Simulation summary

In the lab, Al5Ni4Pt (alloy, Pm-3m) shows a Young's modulus of 184 GPa (scanning acoustic microscopy and depth-sensing indentation). Calculations on Al5Ni4Pt (No. 123) with PET-OMat-S (machine-learned potential) yield a shear modulus (Hill average) of 61.62 GPa, a Young's modulus (Hill average) of 164.2 GPa, an elastic constant C11 of 198.1 GPa, an elastic constant C12 of 142.8 GPa, an elastic constant C13 of 146.5 GPa and an elastic constant C33 of 202.3 GPa. With mBEEF, we obtain for CdCl2H2MgO2 (No. 156) a volume of 14.7 Å³ per atom.